Computed values

GGA-PBEsol gives YScTa2O8 (P2) (+1.5% biaxial strain in the (010) plane) an energy relative to the unstrained cell of 5.250 meV/atom and a mean in-plane stress, positive in tension of 4.782 GPa.
GGA-PBE predicts that rhombohedral Zr4S7Se (R3m) has a density of 3.799 g/cm³, a mean distance to the nearest neighbour of 2.585 Å, a lattice constant a of 7.473 Å, a lattice constant c of 18.12 Å and a mean distance from the Zr site to its 6 nearest neighbours of 2.593 Å.
GGA-PBEsol predicts that monoclinic Ta3VO10 (Pm) (remark: doubtful) has a mean electron mass of 2.47 electron masses.
MACE-MPA-0 (machine-learned potential) predicts that NiAs-type barium oxide (P63/mmc) has an energy of formation of -2.58 eV per atom. In the lab, BaO (Fm-3m) shows a formation enthalpy of -548 kJ/mol (quoted experimental value).
WC gives rhombohedral InScO3 (R32) a hole mass (harmonic mean over directions) of 1.374 m_e.
r2SCAN meta-GGA gives a two-dimensional (2D) nanosheet of palladium disulfide (PdS2) a mean electron mass of 0.73 electron masses.
PBE+D3(BJ) gives trigonal thallium gallium disulfide (TlGaS2) (P3m1) (remark: doubtful: the gap is so narrow that the bands may be inverted) a hole mass (harmonic mean over directions) of 0.114 m_e.
SCAN gives cubic LaIn3 (Pm-3m) (remark: doubtful: it includes the strain energy of another functional's geometry) an energy of formation of -0.64 eV per atom. Measurements on LaIn3 (Pm-3m) find a formation enthalpy of -49.94 kcal/mol (AuCu3 type, 298 K, DTA).
MACE-MPA-0 (machine-learned potential) gives CuAu-ordered InGaSb2 a shear modulus (Hill average) of 21.03 GPa, a Young's modulus (Hill average) of 54.60 GPa, an elastic constant C11 of 78.92 GPa, an elastic constant C12 of 18.05 GPa, an elastic constant C13 of 37.15 GPa and an elastic constant C33 of 63.52 GPa.
GGA-PBEsol predicts that trigonal YAl3Ga2N6 (P3m1) ((0001) biaxial strain, ε = -2.4%) has a volume of 9.3 Å³ per atom.
PET-OMat-S (machine-learned potential) gives Fe2Co4GePb (P4/mmm) a bulk modulus of 145 GPa.
HSE06 hybrid DFT predicts that tetragonal YIn2AlN4 (I4/mmm) has a calculated smallest direct gap of 1.555 eV.
DFT-LDA gives a two-dimensional (2D) nanosheet of tin disulfide (SnS2) (in-plane ε_xx = ε_yy = +2%) a mean electron mass of 0.37 electron masses.
LDA+U gives monoclinic CuBiBr2I2 (P2/m) (remark: doubtful) a hole mass (harmonic mean over directions) of 0.808 m_e.
GGA-PBE predicts that trigonal ZrTa5C6 (P-3m1) has a lattice constant a of 3.191 Å, a lattice constant c of 15.64 Å, a density of 12.86 g/cm³, a mean distance to the nearest neighbour of 2.247 Å, a shortest distance from Ta to its first shell of neighbours of 2.231 Å and a longest distance from Ta to its first shell of neighbours of 2.252 Å.
GFN1-xTB (tight binding) gives tetragonal ZrSi5N8 (I-4) a shear modulus (Hill average) of 59.31 GPa, a Young's modulus (Hill average) of 161.5 GPa, an elastic constant C11 of 249.4 GPa, an elastic constant C12 of 183.9 GPa and an elastic constant C13 of 160.9 GPa.
PET-MAD-S 1.6 (machine-learned potential) gives monoclinic Zr3TiPt4Si4 (Pm) a lowest optical phonon at the zone centre (negative if imaginary) of 72.64 cm⁻¹.
GGA-PBEsol predicts that TiPtSi2 (Pmn21) has a volume of 14.2 Å³ per atom.
SevenNet-0 (machine-learned potential) gives SnSiO4 (P-3m1) a lowest optical phonon at the zone centre (negative if imaginary) of -248.9 cm⁻¹.
rev-vdW-DF2 predicts that Ge2BiSbSe5 (R3m) (-1% biaxial strain in the (0001) plane) has a strain normal to the (0001) plane of 0.973 %.
GGA-PBEsol predicts that cubic Cs2VPbBr6 (Fm-3m) has an energy of formation of -1.36 eV per atom.
GGA-PBE gives orthorhombic Ti2CdPb (Pmmm) a density of states within about 0.2 eV of the Fermi level of 0.863 states/eV per atom, a mean Fermi velocity of 3.021 10⁵ m/s, a shear modulus (Hill average) of 43.05 GPa, a Young's modulus (Hill average) of 111.1 GPa, a Poisson's ratio (Hill average) of 0.291 and a longitudinal speed of sound in a polycrystal of 4.103 km/s.
PET-OMAD-S (machine-learned potential) predicts that W3Ge2Si4 (Cm) (at 8 GPa) has a volume of 13.4 Å³ per atom.
RPBE predicts that a two-dimensional (2D) nanosheet of GST124 (GeSb2Te4) (uniaxially strained by -1% along a shortest lattice vector) has an electron affinity of 3.77 eV.
GGA-PBEsol gives InLiO (P4/mmm) (-2.25% biaxial strain in the (001) plane, other dimensions held) a lowest optical phonon at the zone centre (negative if imaginary) of 85.85 cm⁻¹.
PET-OMAD-S (machine-learned potential) predicts that AlCu (P4/mmm) (-1% biaxial strain in the (110) plane) (remark: doubtful: it relaxed to a cell whose proportions differ from the given one's by over 8%) has a volume of 12.8 Å³ per atom. As measured, unstrained AlCu (C2/m) has a volume of 14.03 Å³/atom (diffraction).
MACE-MPA-0 (machine-learned potential) predicts that monoclinic B6N5P (Cm) (+2% (010) biaxial strain, out-of-plane dimension fixed) has an energy relative to the unstrained cell of 12.85 meV/atom and a mean in-plane stress, positive in tension of 14.31 GPa.
GGA-PBE gives NiAs-type manganese antimonide (P63/mmc) ((0001) biaxial strain, ε = -2%) a lattice constant a of 4.011 Å, a lattice constant c of 5.671 Å, a density of 7.428 g/cm³, a mean distance to the nearest neighbour of 2.715 Å, a shortest distance from Mn to its first shell of neighbours of 2.715 Å and a longest distance from Mn to its first shell of neighbours of 2.835 Å. Experimentally, unstrained MnSb (NiAs type, P63/mmc) has a = 4.15, c = 5.78 Å (298 K). Experimentally, unstrained MnSb (hexagonal, P63/mmc) has a density of 6.9 g/cm³ (298 K).
r2SCAN meta-GGA gives a two-dimensional (2D) nanosheet of Hf3S4Se2 (in-plane ε_xx = ε_yy = +0.75%) (remark: doubtful) a mean electron mass of 0.45 electron masses.
MACE-MPA-0 (machine-learned potential) predicts that rhombohedral InAlO3 (R3c) has a bulk modulus of 167 GPa.
GGA-PBE gives monoclinic In4ISe2S (Cm) a density of states within about 0.2 eV of the Fermi level of 0.503 states/eV per atom.
GGA-PBE predicts that trigonal GaNbC2 (P3m1) has an energy of formation of 0.36 eV per atom.